Q: What does PBEsol give for CoPt₂NiSi₂ [R3m] (+1.5% biaxial strain in (0001), no Poisson relaxation)?
A: The theoretical Eg is 0.00 eV.

Task: estimate the PET-OMat-S (machine-learned potential) result for BeO [Pm3̄n] (under 15 GPa).
Answer: volume 7.9 Å^3/atom
When BeO (P63mc) at ambient pressure is measured, the volume is 6.90 Å³/atom (diffraction).

Q: What does PBEsol give for Ag2GeTe2Se [Cmc21]?
A: The bulk modulus K is 50 GPa.

Q: What does HSE12 give for RuTiAl [I4mm]?
A: The theoretical Eg is 0.00 eV.

Task: estimate the r2SCAN+D3(BJ)+SOC result for PtRhB₂ [I4̄m2] (under 4.5 GPa).
Answer: theoretical Eg 0.00 eV

Task: estimate the LDA result for InGa3P3Sb [R3m] (+1% biaxial strain in the (0001) plane).
Answer: volume 23.3 Å^3/atom

Task: estimate the LAK result for Co₂C [Pnnm] (biaxially strained by -1.5% in the (001) plane).
Answer: theoretical Eg 0.00 eV

Q: What does PBEsol give for ordered Mg₀.₁₂₅Cd₀.₈₇₅S₀.₁₂₅Se₀.₈₇₅ [P3m1] (biaxially strained by -0.5% in the (0001) plane)?
A: The E(ε) − E(0) is 0.358 meV per atom and the average in-plane stress (σxx + σyy)/2 (tensile > 0) is -0.419 GPa.

Task: estimate the AM05 result for NiCd₃O₄ [Pmmm].
Answer: theoretical Eg 0.00 eV

Q: What does vdW-DF2 give for SrSn2 [P-3m1]?
A: The heat of formation is -0.54 eV per atom.

Q: What does r2SCAN give for ordered Sc₀.₂₅In₀.₂₅Al₀.₅N [R3̄m]?
A: The min. optical phonon freq. at Γ (imag. as negative) is 120.2 cm^-1 and the lattice thermal conductivity perpendicular to the c axis at room temperature is 13.00 W/m·K.

Task: estimate the LDA result for chalcopyrite CuGaS₂ (biaxially strained by +1.5% in the (001) plane) (remark: without LO-TO splitting).
Answer: maximum zone-center phonon frequency (no LO-TO splitting) 361 cm^-1
Experiment gives unstrained CuGaS2 (chalcopyrite, I-42d) a highest zone-centre phonon of 372 cm⁻¹ (Raman spectroscopy).